First-principles data

Within HSE06, 2H-CuAlO2 (P63/mmc) (-1% biaxial strain in the (0001) plane) is found to have a computed direct band gap of 3.909 eV. Ba2YNbO6 (Fm-3m) was studied in HSE06@PBE, where its computed direct band gap equals 4.825 eV. Experiment gives it a band gap of 3.8 eV (powder, diffuse reflectance).